Computed values

compound	space group	case	theory	remark	result	experiment
beta-tin elemental silicon	-	(110) facet, 8.5 Å thick film	LDA	doubtful: the k-mesh, or the interpolation on it, may be too coarse	density of states within about 0.2 eV of the Fermi level 0.480 states/eV per atom	-
trigonal InGaAlAs3	P3m1	(11-20) facet, 4.1 Å thick film	PBEsol	-	ionization energy 5.37 eV	-
orthorhombic lead aluminate (PbAl2O4)	Ama2	Si_Al defect, site fraction 1/12	PBEsol	-	lattice constant a 8.503 Å; lattice constant b 9.185 Å; lattice constant c 5.055 Å; mean distance from the doped site to its 4 nearest neighbours 1.637 Å; change in volume per atom -0.584 %	-
monoclinic Co2NiSi6	C2/m	neutral v_Ni defect, 36-atom supercell	r2SCAN	-	density of states within about 0.4 eV of the Fermi level 0.253 states/eV per atom	-
orthorhombic PbSnSTe	Pmmn	(100) facet, 4.4 Å thick film	r2SCAN	-	calculated band gap 1.02 eV	-
BN	P-6m2	sheet, 3 layers	revPBE	-	calculated smallest direct gap 4.576 eV	BN (hexagonal (layered), P63/mmc): smallest direct gap = 6.42 eV (film, 300 K, photocurrent excitation spectroscopy)
rhombohedral Sb	R-3m	Ge substituting for Sb, 12.5% Ge	PBE+SOC	doubtful	density of states within about 0.4 eV of the Fermi level 0.321 states/eV per atom	-
trigonal AgCrTe2	P-3m1	(11-20) facet, 8.3 Å thick film	HSE06	doubtful: this k-mesh is coarse for a metal	work function 5.10 eV	-